Simulation summary

* Ag₂GeMgSSe₃ (space group Cm): LDA (remark: doubtful: the gap is so narrow that the bands may be crossed or inverted) calculated band gap 0.1 eV
* Al₂S₅SeZn₃ (space group R3), (0001)-plane biaxial strain: -1.5%: r²SCAN ε⊥ (normal to the (0001) plane) 0.742 %
* Cu₄GaZr (space group F4̄3m): PBEsol mean density of states in a window of roughly ±0.4 eV centred on EF 0.588 states/eV per atom, isotropic shear modulus μ (Hill approximation) 22.65 GPa, Young's modulus (Voigt–Reuss–Hill average) 64.66 GPa, C11 152.5 GPa, C12 146.7 GPa, C44 62.21 GPa
* 2H-tungsten diselenide, uniaxially strained by -2% along [0001]: r2SCAN+D3(BJ) lowest q = 0 optical phonon frequency ν_opt (minus sign if imaginary) 26.23 1/cm, lattice thermal conductivity at room temperature, averaged over x, y and z 39.70 W m⁻¹ K⁻¹, phonon thermal conductivity κph in the plane normal to c at room temperature 57.40 W m⁻¹ K⁻¹, lattice thermal conductivity in the c direction at room temperature 4.316 W m⁻¹ K⁻¹, average lattice thermal conductivity of the isotopically pure crystal at room temperature 42.97 W m⁻¹ K⁻¹ [experimental value: unstrained WSe2 (P63/mmc): thermal conductivity 40 W/(m K) (in the basal plane, 295 K, time-domain thermoreflectance), thermal conductivity 2.45 W/(m K) (along c, 295 K, time-domain thermoreflectance)]
* AsCd₂Sb₃Sn₂ (space group C2), uniaxially strained by +1.5% along [100]: HSE06 V/N 33 Å³/atom
* B₆Mo₂Y (space group P6/mmm): MACE-MPA-0 (machine-learned potential) (remark: without LO-TO splitting) highest phonon wavenumber at q = 0 (without LO–TO splitting) 888 1/cm
* Ba3SiS4O (space group R3m): MACE-MPA-0 (machine-learned potential) incompressibility 43 GPa
* IrNiGe2 (space group Pmc21): PBEsol incompressibility 173 GPa